Computed values

Formula & Space group & Functional & Remark & Result & experiment \\
\hline
chalcopyrite MgSiP2 & - & DFT (PBEsol) & - & elastic tensor component C44 50.01 GPa; Poisson's ratio (Voigt–Reuss–Hill average) 0.315; aggregate compressional wave velocity V_P 7.184 km s⁻¹; transverse elastic wave velocity in the polycrystal 3.736 km s⁻¹; Debye temperature derived from elastic moduli 453.3 K & - \\
TiMoSi3C5 & P3m1 & PET-OMat-S (machine-learned potential) & - & elastic tensor component C44 53.82 GPa; Poisson's ratio (Voigt–Reuss–Hill average) 0.307; aggregate compressional wave velocity V_P 8.455 km s⁻¹; transverse elastic wave velocity in the polycrystal 4.461 km s⁻¹; Debye temperature derived from elastic moduli 657.1 K & - \\
Fe7Ni & R-3m & SevenNet-l3i5 (machine-learned potential) & - & elastic tensor component C44 49.65 GPa; Poisson's ratio (Voigt–Reuss–Hill average) 0.318; aggregate compressional wave velocity V_P 5.502 km s⁻¹; transverse elastic wave velocity in the polycrystal 2.840 km s⁻¹; Debye temperature derived from elastic moduli 415.6 K & - \\
WIr4Al5 & P4/mmm & MACE-MPA-0 (machine-learned potential) & - & elastic tensor component C44 124.0 GPa; Poisson's ratio (Voigt–Reuss–Hill average) 0.334; aggregate compressional wave velocity V_P 5.329 km s⁻¹; transverse elastic wave velocity in the polycrystal 2.658 km s⁻¹; Debye temperature derived from elastic moduli 370.2 K & - \\
LiScRhP & F-43m & DFT (PBEsol) & - & elastic tensor component C44 82.71 GPa; Poisson's ratio (Voigt–Reuss–Hill average) 0.316; aggregate compressional wave velocity V_P 6.107 km s⁻¹; transverse elastic wave velocity in the polycrystal 3.171 km s⁻¹; Debye temperature derived from elastic moduli 444.1 K & - \\
SrIrCoB2 & I-4m2 & HSE12s & - & elastic tensor component C44 33.61 GPa; Poisson's ratio (Voigt–Reuss–Hill average) 0.215; aggregate compressional wave velocity V_P 5.057 km s⁻¹; transverse elastic wave velocity in the polycrystal 3.046 km s⁻¹; Debye temperature derived from elastic moduli 405.2 K & - \\
Na3Ag3Sb2 & R-3m & DFT (PBEsol) & - & elastic tensor component C44 11.62 GPa; Poisson's ratio (Voigt–Reuss–Hill average) 0.298; aggregate compressional wave velocity V_P 3.026 km s⁻¹; transverse elastic wave velocity in the polycrystal 1.624 km s⁻¹; Debye temperature derived from elastic moduli 184.6 K & - \\
InSbTe2 & P4/mmm & DFT (PBEsol) & - & elastic tensor component C44 9.54 GPa; Poisson's ratio (Voigt–Reuss–Hill average) 0.345; aggregate compressional wave velocity V_P 3.345 km s⁻¹; transverse elastic wave velocity in the polycrystal 1.627 km s⁻¹; Debye temperature derived from elastic moduli 175.2 K & - \\
SrNiCuGa & R3m & PET-OMat-S (machine-learned potential) & - & elastic tensor component C44 13.11 GPa; Poisson's ratio (Voigt–Reuss–Hill average) 0.307; aggregate compressional wave velocity V_P 4.066 km s⁻¹; transverse elastic wave velocity in the polycrystal 2.144 km s⁻¹; Debye temperature derived from elastic moduli 261.2 K & - \\
Sr2GeAl7 & P-4m2 & SevenNet-0 (machine-learned potential) & - & elastic tensor component C44 9.11 GPa; Poisson's ratio (Voigt–Reuss–Hill average) 0.392; aggregate compressional wave velocity V_P 4.489 km s⁻¹; transverse elastic wave velocity in the polycrystal 1.889 km s⁻¹; Debye temperature derived from elastic moduli 225.8 K & - \\
TaNi2Si2 & I4/mmm & PET-OMAD-S (machine-learned potential) & - & elastic tensor component C44 86.27 GPa; Poisson's ratio (Voigt–Reuss–Hill average) 0.353; aggregate compressional wave velocity V_P 5.592 km s⁻¹; transverse elastic wave velocity in the polycrystal 2.665 km s⁻¹; Debye temperature derived from elastic moduli 383.6 K & - \\
CsNa2ScCl6 & R3 & PET-OMAD-S (machine-learned potential) & - & elastic tensor component C44 7.82 GPa; Poisson's ratio (Voigt–Reuss–Hill average) 0.291; aggregate compressional wave velocity V_P 3.185 km s⁻¹; transverse elastic wave velocity in the polycrystal 1.728 km s⁻¹; Debye temperature derived from elastic moduli 189.2 K & - \\
Co6ZnGaPb4 & P6/mmm & PET-OMat-S (machine-learned potential) & - & elastic tensor component C44 41.64 GPa; Poisson's ratio (Voigt–Reuss–Hill average) 0.419 & - \\
NaBa2TlI6 & R3 & PET-MAD-S 1.6 (machine-learned potential) & - & elastic tensor component C44 4.44 GPa; Poisson's ratio (Voigt–Reuss–Hill average) 0.417; aggregate compressional wave velocity V_P 1.961 km s⁻¹; transverse elastic wave velocity in the polycrystal 0.738 km s⁻¹; Debye temperature derived from elastic moduli 68.28 K & - \\
ZnGa2SnO6 & P-3m1 & PET-MAD-S 1.6+D3(BJ) (machine-learned potential) & - & elastic tensor component C44 26.07 GPa; Poisson's ratio (Voigt–Reuss–Hill average) 0.261 & - \\
CsCu3SSe & P3m1 & PET-OMAD-S (machine-learned potential) & - & elastic tensor component C44 15.21 GPa; Poisson's ratio (Voigt–Reuss–Hill average) 0.271; aggregate compressional wave velocity V_P 2.652 km s⁻¹; transverse elastic wave velocity in the polycrystal 1.487 km s⁻¹; Debye temperature derived from elastic moduli 163.7 K & - \\
SnGe2O6 & P-31m & SevenNet-l3i5 (machine-learned potential) & - & elastic tensor component C44 111.8 GPa; Poisson's ratio (Voigt–Reuss–Hill average) 0.260; aggregate compressional wave velocity V_P 7.163 km s⁻¹; transverse elastic wave velocity in the polycrystal 4.081 km s⁻¹; Debye temperature derived from elastic moduli 615.4 K & - \\
Y3Sc2InN6 & P4/mmm & PET-MAD-S 1.6 (machine-learned potential) & - & elastic tensor component C44 121.2 GPa; Poisson's ratio (Voigt–Reuss–Hill average) 0.200; aggregate compressional wave velocity V_P 7.505 km s⁻¹; transverse elastic wave velocity in the polycrystal 4.593 km s⁻¹; Debye temperature derived from elastic moduli 636.5 K & - \\
ordered Mg0.25Hg0.375Zn0.375S & P3m1 & PET-OMAD-S+D3(BJ) (machine-learned potential) & - & elastic tensor component C44 15.09 GPa; Poisson's ratio (Voigt–Reuss–Hill average) 0.374; aggregate compressional wave velocity V_P 4.167 km s⁻¹; transverse elastic wave velocity in the polycrystal 1.866 km s⁻¹; Debye temperature derived from elastic moduli 225.2 K & - \\
NbWSi2C4 & P3m1 & PET-OMAD-S (machine-learned potential) & - & elastic tensor component C44 4.23 GPa; Poisson's ratio (Voigt–Reuss–Hill average) 0.416 & - \\
La2GeTiO6 & R-3 & MACE-MPA-0 (machine-learned potential) & - & elastic tensor component C44 23.32 GPa; Poisson's ratio (Voigt–Reuss–Hill average) 0.376; aggregate compressional wave velocity V_P 5.347 km s⁻¹; transverse elastic wave velocity in the polycrystal 2.382 km s⁻¹; Debye temperature derived from elastic moduli 334.4 K & - \\
Ca2Au2AsSb & P3m1 & PET-MAD-S 1.6 (machine-learned potential) & - & elastic tensor component C44 23.73 GPa; Poisson's ratio (Voigt–Reuss–Hill average) 0.280; aggregate compressional wave velocity V_P 3.417 km s⁻¹; transverse elastic wave velocity in the polycrystal 1.890 km s⁻¹; Debye temperature derived from elastic moduli 217.4 K & - \\
BaCa & Pm-3m & r2SCAN meta-GGA & - & elastic tensor component C44 10.75 GPa; Poisson's ratio (Voigt–Reuss–Hill average) 0.342 & - \\
SnHgS2 & P-3m1 & PET-MAD-S 1.6 (machine-learned potential) & - & elastic tensor component C44 0.53 GPa; Poisson's ratio (Voigt–Reuss–Hill average) 0.325 & - \\
D019 Ti3Al & - & DFT (PBEsol) & - & elastic tensor component C44 58.50 GPa; Poisson's ratio (Voigt–Reuss–Hill average) 0.289; aggregate compressional wave velocity V_P 6.767 km s⁻¹; transverse elastic wave velocity in the polycrystal 3.688 km s⁻¹; Debye temperature derived from elastic moduli 485.1 K & C44 = 64.1 GPa (single crystal, rectangular parallelepiped resonance), Poisson's ratio = 0.31 (polycrystal, 298 K), Debye temperature = 495 K (polycrystal, calorimetric, specific heat) \\
CdHg2Zn2S5 & R3m & PET-OMAD-S (machine-learned potential) & - & elastic tensor component C44 17.92 GPa; Poisson's ratio (Voigt–Reuss–Hill average) 0.356; aggregate compressional wave velocity V_P 3.909 km s⁻¹; transverse elastic wave velocity in the polycrystal 1.847 km s⁻¹; Debye temperature derived from elastic moduli 218.7 K & - \\
Sb4Se3 & R-3m & MACE-MPA-0+D3(BJ) (machine-learned potential) & - & elastic tensor component C44 26.64 GPa; Poisson's ratio (Voigt–Reuss–Hill average) 0.320 & - \\
ordered Cd0.5Zn0.5PbBi2 & I-4 & PET-OMAD-S (machine-learned potential) & - & elastic tensor component C44 14.17 GPa; Poisson's ratio (Voigt–Reuss–Hill average) 0.382; aggregate compressional wave velocity V_P 2.408 km s⁻¹; transverse elastic wave velocity in the polycrystal 1.053 km s⁻¹; Debye temperature derived from elastic moduli 106.1 K & - \\
Rb2CsNbSe4 & I-42m & SevenNet-0 (machine-learned potential) & doubtful: it relaxed to a cell whose proportions differ from the given one's by over 8% & elastic tensor component C44 1.15 GPa; Poisson's ratio (Voigt–Reuss–Hill average) 0.446; aggregate compressional wave velocity V_P 2.089 km s⁻¹; transverse elastic wave velocity in the polycrystal 0.650 km s⁻¹; Debye temperature derived from elastic moduli 60.35 K & - \\
ZnIn4As4Se & R3m & PET-MAD-S 1.6 (machine-learned potential) & - & elastic tensor component C44 21.06 GPa; Poisson's ratio (Voigt–Reuss–Hill average) 0.308; aggregate compressional wave velocity V_P 3.988 km s⁻¹; transverse elastic wave velocity in the polycrystal 2.099 km s⁻¹; Debye temperature derived from elastic moduli 231.7 K & - \\
Cd5ZnS4Te2 & P3m1 & DFT (PBEsol) & - & elastic tensor component C44 12.92 GPa; Poisson's ratio (Voigt–Reuss–Hill average) 0.368; aggregate compressional wave velocity V_P 3.737 km s⁻¹; transverse elastic wave velocity in the polycrystal 1.706 km s⁻¹; Debye temperature derived from elastic moduli 191.7 K & - \\
Ta2WSi2 & P4/mbm & PET-OMAD-S (machine-learned potential) & - & elastic tensor component C44 136.7 GPa; Poisson's ratio (Voigt–Reuss–Hill average) 0.280; aggregate compressional wave velocity V_P 5.302 km s⁻¹; transverse elastic wave velocity in the polycrystal 2.931 km s⁻¹; Debye temperature derived from elastic moduli 394.3 K & - \\